DFT results

Calculations on MgSc$_{2}$SnO$_{6}$ in R3 (at 12 GPa) with DD-r2SCANH yield a computed minimum direct energy gap of 7.249 eV. With HSE06, we obtain for Ga$_{5}$AlSb$_{6}$ in R3 a computed minimum direct energy gap of 0.757 eV. With HSE06, we obtain for Mg$_{5}$TeSe$_{4}$ in Immm a computed minimum direct energy gap of 1.664 eV. Calculations on CsRb$_{3}$TeHI in Imm2 (strained +3% in shear between [100] and [010]) with HSE06 yield a computed minimum direct energy gap of 2.846 eV. With HSE06, we obtain for MgCu$_{2}$SnTe$_{3}$Se in Cm a computed minimum direct energy gap of 0.939 eV and a harmonic average of the effective mass of holes over crystal directions of 0.257 m0. Calculations on Sr$_{2}$Bi$_{2}$O$_{7}$ in Imma (uniaxial [001] strain of -0.8%) with MS1 yield a computed minimum direct energy gap of 1.048 eV. With HSE06, we obtain for IrGaS in Pmn21 a computed minimum direct energy gap of 1.598 eV, a harmonic average of the effective mass of holes over crystal directions of 0.342 m0, a Hill-averaged shear modulus G$_{H}$ of 93.40 GPa, a polycrystalline Young's modulus (Hill) of 231.1 GPa, a ν$_{H}$ of 0.237 and a longitudinal wave speed c$_{L}$ in a polycrystal of 5.185 km s⁻¹. Calculations on Al2 S1 Se1 Te1 in Cc with LAK yield a computed minimum direct energy gap of 3.139 eV. Calculations on MgGeO$_{3}$ in R32 with evGW@r2SCAN yield a computed minimum direct energy gap of 6.515 eV. As measured, MgGeO3 (Pbca) has an optical gap of 5.68 eV (polycrystal, 295 K, diffuse reflectance). Calculations on LaMoN$_{3}$ in Pmc2$_{1}$ (uniaxial [010] strain of +0.8%) with mTASK yield a computed minimum direct energy gap of 2.093 eV. Calculations on CdZn$_{3}$S$_{2}$Se$_{2}$ in R3m with evGW@r2SCAN yield a computed minimum direct energy gap of 2.184 eV. Calculations on ZnPbSn$_{2}$P$_{3}$Sb in P1 with mBJ yield a computed minimum direct energy gap of 1.058 eV. With HSE06, we obtain for Be2Cd2Se3S in Cm a computed minimum direct energy gap of 2.448 eV and a harmonic average of the effective mass of holes over crystal directions of 0.409 m0. Calculations on BiSbSe2Te in P21/m (at 3 GPa) with HSE06+D3(BJ) yield a computed minimum direct energy gap of 0.594 eV. Measurements on BiSbSe2Te (alloy, R-3m) at ambient pressure find a band gap of 0.16 eV (300 K, onset of infrared transmittance). With LDA, we obtain for RbBaBO$_{3}$ in C2/m a computed minimum direct energy gap of 3.184 eV. With r2SCANh, we obtain for epsilon-InSe a computed minimum direct energy gap of 1.295 eV. Experimentally, InSe (P-6m2) has a band gap of 1.31 eV (4 K, near-band-edge photoluminescence peak).